{"compound": "Fe3GaGe2", "space_group": "P6/mmm", "method": "PBEsol+DMFT at 600 K with a fixed double counting", "magnetic ions' share of the states at the poorer edge of the gap by DMFT, taken as 0 if there is no gap or a wide band sets it [%]": 0.00}
{"compound": "Ca3As2P", "space_group": "P-62m", "method": "r2SCAN", "bulk modulus [GPa]": 53}
{"compound": "Sn5Se7", "space_group": "C2/m", "method": "r2SCAN+rVV10", "volume [Å³ per atom]": 26.7}
{"compound": "Ni7As", "space_group": "Fm-3m", "system": "double counting: fixed, bands: r2scan, kelvin: 600", "method": "r2SCAN+DMFT at 600 K with a fixed double counting", "magnetic ions' share of the states at the poorer edge of the gap by DMFT, taken as 0 if there is no gap or a wide band sets it [%]": 0.00}
{"compound": "LiZrGe", "space_group": "P4/nmm", "method": "r2SCAN", "density [g/cm³]": 5.38, "energy above competing phases [meV/atom]": 7, "cohesive energy [eV/atom]": 4.38, "states at Fermi level [per eV per atom]": 0.48}
{"compound": "Ba2LuBiO6(10-14) surface", "space_group": "R-3", "method": "r2SCAN", "surface energy [J/m²]": 1.21}
{"compound": "In3CrO6", "space_group": "R-3", "method": "r2SCAN", "formation energy [eV per atom]": -1.98}
{"compound": "LaThH4", "space_group": "I41/amd", "system": "ion: H, by: vacancy, directions: 1", "method": "r2SCAN (on a learned potential's structures, which DFT didn't relax again where its forces were small, with any size correction from that potential's own relaxations)", "remark": "here with no correction for the supercell's size", "migration barrier for H by vacancies along the easiest path [eV]": 0.77}
{"compound": "YSb3S6", "space_group": "P21/m", "method": "r2SCAN+rVV10", "net magnetic moment [μB per atom]": 0.00}
{"compound": "ZrNi3Ga2", "space_group": "P63/mmc", "method": "r2SCAN", "calculated band gap [eV]": 0.00}
{"compound": "alpha-SrMnO3", "space_group": "P63/mmc", "measured": "bulk modulus 115.6 GPa (4-layer polytype, powder, synchrotron XRD in diamond anvil cell)", "method": "r2SCAN+U", "bulk modulus [GPa]": 140}
{"compound": "Li2Ga7", "space_group": "Cm", "method": "r2SCAN", "net magnetic moment [μB per atom]": 0.00}